{"compound": "MgVPt6", "space_group": "Fm-3m", "method": "r2SCAN", "mean surface energy of the equilibrium shape [J/m²]": 1.98, "share of the equilibrium shape on its main form of face [%]": 58, "flatness of the equilibrium shape": 1, "elongation of the equilibrium shape": 1, "sphericity of the equilibrium shape": 0.94, "formation energy of a 5 nm particle [eV per atom]": -0.366}
{"compound": "trigonal Au₁₄Ba₁₃Sb₁₄", "space_group": "P3̄", "system": "(011̄1)-oriented surface", "method": "r2SCAN", "surface energy [J/m²]": 0.56}
{"compound": "tetragonal Hg₈Cu₁₆PbSi₇Te₃₂", "space_group": "P4̄2m", "method": "HSEsol", "net moment [μB per atom]": 0.00}
{"compound": "rhombohedral Ir₈Ag₈O₂₇", "space_group": "R3m", "method": "r2SCAN", "shear modulus [GPa]": 81, "Young's modulus [GPa]": 209}
{"compound": "MgSc7In23TcS48", "space_group": "R3", "method": "r²SCANh", "volume [Å³ per atom]": 21.7}
{"compound": "trigonal Ni₇Co₁₂Li₂", "space_group": "P3̄m1", "method": "r2SCAN", "volume [Å³ per atom]": 10.7}
{"compound": "Ba4Pd", "space_group": "Cmcm", "method": "r2SCAN", "density [g/cm³]": 4.14, "energy above competing phases [meV/atom]": 57, "cohesive energy [eV/atom]": 2.68, "states at Fermi level [per eV per atom]": 0.72}
{"compound": "CsBaSr2Mg7Al9N16", "space_group": "P1", "method": "r2SCAN", "volume [Å³ per atom]": 12.6}
{"compound": "parkerite (Bi₂Ni₃S₂)", "method": "r²SCAN+rVV10", "energy of formation [eV per atom]": -0.34}
{"compound": "tetragonal RbClO₄", "space_group": "I4₁/amd", "method": "r²SCAN+rVV10", "net moment [μB per atom]": 0.00}
{"compound": "La8LuSc7SbAsSe12S8Br2", "space_group": "P1", "method": "r2SCAN", "theoretical band gap [eV]": 1.45}
{"compound": "rhombohedral Ti₇CdC₆H₂", "space_group": "R3̄m", "method": "LDA", "shear modulus [GPa]": 116, "Young's modulus [GPa]": 287}
{"compound": "monoclinic YCs₆Sb₃", "space_group": "P2₁/m", "method": "r²SCAN+rVV10", "shear modulus [GPa]": 5, "Young's modulus [GPa]": 14}
{"compound": "tetragonal WGe₂", "space_group": "I4/mmm", "system": "(103)-oriented surface", "method": "r2SCAN", "surface energy [J/m²]": 1.77}
{"compound": "Y2NiGe3", "space_group": "Fddd", "method": "r2SCAN", "energy of formation [eV per atom]": -0.82}
{"compound": "trigonal Pt₂BiTe₃", "space_group": "P3̄m1", "method": "r2SCAN", "energy of formation [eV per atom]": -0.40}
{"compound": "orthorhombic AlMn₅B₄", "space_group": "Pmmm", "method": "r2SCAN", "net moment [μB per atom]": 0.00}
{"compound": "hexagonal CuSr₃AsTe₂", "space_group": "P6₃/mmc", "method": "DD-r²SCANH with spin-orbit coupling", "excess of the least direct gap over the band gap by DD-r2SCANH [eV]": 0.02}
{"compound": "Ta2MoSi", "space_group": "P42/n", "method": "r2SCAN", "bulk modulus [GPa]": 217}
{"compound": "monoclinic ZrYGe₂", "space_group": "P2₁/m", "method": "r2SCAN", "shear modulus [GPa]": 61, "Young's modulus [GPa]": 153}
{"compound": "orthorhombic Sb₄TeSe₅", "space_group": "Pmn2₁", "method": "r²SCAN+rVV10", "energy of formation [eV per atom]": -0.25}
{"compound": "hawleyite (CdS)", "expt.": "volume 24.81 Å³/atom (diffraction)", "method": "r²SCAN+rVV10", "volume [Å³ per atom]": 25.0}
{"compound": "trirutile-type NiSb₂O₆", "method": "HSE06", "net moment [μB per atom]": 0.00}
{"compound": "tetragonal Cs₂SH₂Se", "space_group": "P4₂/m", "system": "(121)-oriented surface", "method": "r²SCAN+rVV10", "surface energy [J/m²]": 0.25}